Within r2SCAN, the rhodium germanide Rh2Ge3 (space group R-3c) is found to have a magnetic moment of 0.00 μB per atom.

La2RuN3 (space group Immm) was studied in r2SCAN, where its magnetic moment equals 0.00 μB per atom.

Be4Te3Se (space group I-42m) was studied in r2SCAN, where its magnetic moment equals 0.00 μB per atom.

In the lab, Co0.75Mn0.25 (alloy, Fm-3m) shows a saturation moment per atom of 0.5 μB (magnetisation). Within r2SCAN, intermetallic MnCo3 (space group Pmmn) is found to have a magnetic moment of 2.23 μB per atom.

Within r2SCAN+rVV10, the praseodymium cobalt germanide PrCoGe2 (space group Cmcm) (remark: 4f moments left out) is found to have a magnetic moment of 0.00 μB per atom.

Sc4FeAl3 (space group Im-3m) was studied in r2SCAN, where its magnetic moment equals 0.07 μB per atom.

Within r2SCAN, Ba5V5O14 (space group P-3m1) is found to have a magnetic moment of 0.04 μB per atom.

the titanium molybdenum nitride TiMoN2 (space group P63/mmc) was studied in r2SCAN, where its magnetic moment equals 0.00 μB per atom.

Within r2SCAN+rVV10, Sc6SbSe5 (space group C2/m) is found to have a magnetic moment of 0.00 μB per atom.

Experimentally, Fe3Sn2 (R-3m) has a net moment of 1.26 μB/atom (roughly, at 5 K, by magnetometry, on a single crystal). Fe3Sn2 (space group R-3m) was studied in PBEsol, where its magnetic moment equals 1.19 μB per atom.

the cadmium titanium oxide Cd2TiO4 (space group Fd-3m) was studied in r2SCAN, where its magnetic moment equals 0.00 μB per atom.

the cesium scandium fluoride CsSc2F7 (space group Cmmm) was studied in r2SCAN+rVV10, where its magnetic moment equals 0.00 μB per atom.

the nickel niobium oxide Ni2Nb8O15 (space group C2/c) was studied in r2SCAN, where its magnetic moment equals 0.00 μB per atom.

Within r2SCAN+D4, C3O6N8 (space group P21212) is found to have a magnetic moment of 0.00 μB per atom.

the palladium chromium titanium oxide PdCrTiO6 (space group P42nm) was studied in r2SCAN (remark: the magnetic order is undecided), where its magnetic moment equals 0.00 μB per atom.

Within r2SCAN, Mg2BN2Cl (space group C2/c) is found to have a magnetic moment of 0.00 μB per atom.